DFT-PBE gives Co2FeP2W [Pmc21] (-1.5% equibiaxial strain in (001)) an atomic volume of 11.5 Å^3/atom.
DFT (r2SCAN) predicts that B4Rh5 [P63/mmc] (at 20 GPa) has an atomic volume of 10.1 Å^3/atom. Experimentally, B4Rh5 (P63/mmc) at ambient pressure has a volume of 10.72 Å³/atom (diffraction).
DFT-PBEsol predicts that 2H-BaCoO3 [P63/mmc] has an atomic volume of 12.9 Å^3/atom. In experiments on BaCoO3 (P-6m2), the volume is 13.11 Å³/atom (diffraction).
SevenNet-0 (machine-learned potential) gives PbSi5Sn2 [Pm] an atomic volume of 26.6 Å^3/atom.